Computed values

| formula | symmetry | system | measured | method | result |
|---|---|---|---|---|---|
| Zr6N5 | C2/m | - | - | HSE | near-Fermi-level density of states (DOS, window half-width ≈ 0.4 eV) 0.315 states/eV per atom |
| Ti4CuAl | P4/mmm | - | - | LDA | near-Fermi-level density of states (DOS, window half-width ≈ 0.4 eV) 0.951 states/eV per atom |
| akimotoite (MgSiO3) | R-3 | point defect Ag(Si), site fraction 1/8 | - | MN15-L | total spin moment per cell 1 μ_B; highest spin moment of any atom 0.329 μ_B |
| TiV2WN2 | Imm2 | - | - | HSE12 | near-Fermi-level density of states (DOS, window half-width ≈ 0.2 eV) 0.393 states/eV per atom |
| Hf2ZrTiN4 | P3m1 | O substituting for N (next to 6 Hf), 1 in 16 | - | r²SCAN | substitution energy E_sub -1.59 eV |
| SnPb2CdS4 | P4/mmm | - | - | LAK | near-Fermi-level density of states (DOS, window half-width ≈ 0.4 eV) 0.083 states/eV per atom |
| Sc2RhGa3 | P63/mmc | - | - | PET-OMat-S (machine-learned potential) | atomic volume 17.0 Å^3/atom |
| Ag2CrBr6 | R-3 | nanosheet, thickness 1 layer | - | PBEsol+DMFT | calculated band gap 0.00 eV |
| NbCoP | Pnma | (010) surface plane, 3.6 Å slab | - | HISS | WF 4.55 eV |
| W2IrPt | P4/mmm | (110) surface plane, 5.8 Å slab | - | r²SCAN | WF 4.73 eV |
| Mg2Hg3Zn2Te7 | P1 | point defect In(Zn) (site 1 of 2), site fraction 1/4 | - | SevenNet-l3i5 (machine-learned potential) | substitution energy E_sub 0.31 eV |
| 1T-NbS2 | - | - | NbS2 (P-3m1): a = 3.42, c = 5.938 Å (film, 293 K, synchrotron powder XRD) | r²SCAN+rVV10 | unit-cell parameter a 3.375 Å; lattice constant c 5.918 Å |
| Fr2NiF6 | Fm-3m | - | - | GGA-PBEsol | unit-cell parameter a 9.005 Å |
| Sc3Pd2 | P4/mmm | - | - | r²SCAN | atomic volume 19.4 Å^3/atom |
| IrCo2Al4 | R-3m | (0001) surface, 12.9 Å film | - | TM | WF 4.55 eV |
| RuZnSn4 | I4/mcm | point defect Cu(Ru), site fraction 1/4 | - | SevenNet-0 (machine-learned potential) | substitution energy E_sub 1.09 eV |